Simulation summary

## Al1 Cs1 Hg2 Se4 (P3_121, no. 152)
r2SCAN meta-GGA results
ΔHf: -0.8 eV per atom

## As1 K1 Mg1 O4 (P6_3, no. 173)
r2SCAN meta-GGA results
ΔHf: -2.1 eV per atom

## As1 Li2 Pd4 (P4/mmm, no. 123)
r2SCAN meta-GGA results
ΔHf: -0.4 eV per atom

## As2 Ga2 Ge1 Si5 (R-3m, no. 166)
DFT (PBEsol) results
ΔHf: -0.1 eV per atom

## NaPb2Zn2V3O12 (I41/acd)
r2SCAN+U results
ΔHf: -2.1 eV per atom

## potassium hyperoxide (Cmce, no. 64)
HSE06+D3 results
ΔHf: -0.9 eV per atom
expt.: KO2 (I4/mmm): formation enthalpy = -284.9 kJ/mol (298.15 K, National Bureau of Standards evaluation of measured thermochemical data)

## Zn2HfTiN4 (Pmn21)
r2SCAN meta-GGA results
ΔHf: -1.1 eV per atom

## trilithium phosphide (Fm-3m, no. 225)
r2SCAN+rVV10 results
ΔHf: -0.8 eV per atom

## As2 Ge1 S3 Zn4 (I-4m2, no. 119)
r2SCAN meta-GGA results
ΔHf: -0.7 eV per atom

## LiYSn3Te5 (R3m)
HSE06+D3 results
ΔHf: -0.8 eV per atom

## PdPtSe2 (P42/m)
r2SCAN meta-GGA results
ΔHf: -0.4 eV per atom

## indium trifluoride (Cmcm, no. 63)
r2SCAN meta-GGA results
ΔHf: -2.8 eV per atom
expt.: InF3 (R-3c): formation enthalpy = -1189 kJ/mol, or -3.081 eV/atom

## In1 Mg1 S2 (Fd-3m, no. 227)
r2SCAN meta-GGA results
ΔHf: -1.0 eV per atom

## ThTc2 (P63/mmc), no spin
r2SCAN meta-GGA results
ΔHf: -0.1 eV per atom

## ZrF2 (P-1)
r2SCAN meta-GGA results
ΔHf: -3.3 eV per atom

## Ge13 Os4 Pr3 (Pm-3n, no. 223)
r2SCAN meta-GGA results
ΔHf: -0.3 eV per atom